CuK6Si2O8 (No. 2) was studied in r²SCAN+rVV10, where its mean atomic volume equals 17 Å^3/atom.

Within r2SCAN, YSb3Te6 (No. 11) is found to have a mean atomic volume of 35 Å^3/atom.

orthorhombic SiP2 (No. 55) was studied in r²SCAN+rVV10, where its mean atomic volume equals 21 Å^3/atom. Experiment gives SiP2 (Pa-3) a volume of 15.36 Å³/atom (diffraction).

TaTiSi (No. 69) was studied in r2SCAN, where its mean atomic volume equals 16 Å^3/atom.

Within r2SCAN, Al15Rh7Ti8 (No. 44) is found to have a mean atomic volume of 15 Å^3/atom.

Within r²SCAN+rVV10, CoHfAs (No. 62) is found to have a mean atomic volume of 14 Å^3/atom.

CrTiO4 (Cmmm) was studied in r2SCAN, where its mean atomic volume equals 10 Å^3/atom.

Within r²SCAN+rVV10, beta-BiCsS2 (No. 14) is found to have a mean atomic volume of 33 Å^3/atom.

Within r2SCAN, BaP8 (No. 2) is found to have a mean atomic volume of 23 Å^3/atom.

Within r²SCAN+rVV10, MnNbSi (No. 189) is found to have a mean atomic volume of 14 Å^3/atom. In experiments on it, the volume is 14.07 Å³/atom (diffraction).

Within r2SCAN, GeSe (No. 166) is found to have a mean atomic volume of 25 Å^3/atom. Experiment gives GeSe (Pnma) a volume of 22.91 Å³/atom (diffraction).

TlLi3Cl6 (No. 12) was studied in r2SCAN, where its mean atomic volume equals 22 Å^3/atom.

Gd2O3 (No. 206) was studied in r2SCAN, where its mean atomic volume equals 16 Å^3/atom. Experimentally, it has a volume of 15.70 Å³/atom (diffraction).

VBa2Si2O8 (No. 100) was studied in r2SCAN, where its mean atomic volume equals 15 Å^3/atom. As measured, it has a volume of 14.53 Å³/atom (diffraction).

Within r2SCAN, Al3FeLu2 (No. 166) is found to have a mean atomic volume of 18 Å^3/atom.

Within r2SCAN, Ti3ZnO (Pm-3m) is found to have a mean atomic volume of 14 Å^3/atom.